Calculated properties

| formula | space group | case | functional | remark | maximum site-projected spin moment [Bohr magnetons] | experimental value |
|---|---|---|---|---|---|---|
| EuHg3 | - | (0001) surface slab, thickness: approx. 8 Å | LDA | not the ground state | 7.109 | - |
| orthorhombic NaNpCO5 (100) surface | Pmn21, no. 31 | d_slab = 4.9 Å | HISS | - | 1.509 | - |
| rhombohedral BaNi2As2O8 | R-3, no. 148 | - | r2SCAN+rVV10 | - | 1.689 | ordered moment = 2 μB (for Ni, 4.2 K, neutron diffraction) |
| orthorhombic LaCrS3 (010) surface | Pnma, no. 62 | d_slab = 7.5 Å | r2SCAN | - | 2.832 | - |
| iron orthovanadate-IV | - | - | HSE06 | not the ground state | 4.067 | FeVO4 (P-1): ordered moment = 4.51 μB (for Fe, the largest of three sites, along the ellipse's major axis, at 2 K, by neutron diffraction) |
| rhombohedral In6ReO12 | R-3, no. 148 | neutral hydrogen in an interstitial position (H(i)), 38-atom supercell | r2SCAN | doubtful | 1.057 | - |
| orthorhombic ZnIn11As10Sb2 | Fmm2, no. 42 | - | PBEsol | doubtful | 0.043 | - |
| monoclinic FeAg2CuO4 | P2/m, no. 10 | - | N12 | doubtful: the moment doesn't fit the electron count, so bands are partly filled on this k-mesh | 1.403 | - |